With PBE, we obtain for Au4Cu [No. 166] (same cell size and shape as Au4Ag) a calculated bandgap of 0.0 eV.
Calculations on α-Si3N4 with PET-OMat-S+D3(BJ) (machine-learned potential) yield a V/N of 10 A^3/atom. As measured, Si3N4 (P31c) has a volume of 10.49 Å³/atom (diffraction).